Formula; Space group; System; Theory; Remark; Result; lab value
monoclinic cadmium metavanadate (CdV2O6); C2/m, No. 12; -; PBEsol+DMFT; -; "maximum long-time d-shell magnetic moment in the paramagnetic phase 0.000 Bohr magnetons; largest unscreened (instantaneous) d-shell local moment 1.469 Bohr magnetons"; -
rhombohedral ZrSn2S6; R-3, No. 148; -; HSE06+D3(BJ); -; average volume per atom 21.9 Å^3/atom; -
CaMg2H6; P4/mmm; +2.4% biaxial strain in the (110) plane, other dimensions held; DD-RSH-CAM; -; calculated minimum vertical band gap 4.641 eV; -
trigonal BaCa2Bi2; P-3m1, No. 164; -; PET-OMAD-S (machine-learned potential); -; E_form -0.93 eV atom⁻¹; -
orthorhombic WRuIrCo; Pmmm, No. 47; -; DFT-HSE06; without LO-TO splitting; highest optical phonon frequency at Γ 244 cm^-1; -
AuAg2Zn; P4/mmm; -; WC; -; "density of states within about 0.2 eV of the Fermi energy 0.287 states/eV per atom; mean Fermi velocity ⟨v_F⟩ 11.19 10⁵ m/s"; -
D03 Fe3Ge; -; -; N12; -; average volume per atom 11.1 Å^3/atom; Fe3Ge (P63/mmc): volume 12.21 Å³/atom (diffraction)
tetragonal Cu2AlBSe4; I-4, No. 82; [001] axis strained uniaxially by +3%; DFT-r2SCAN; -; softest optical mode frequency at q = 0 (negative if unstable) 72.29 cm^-1; -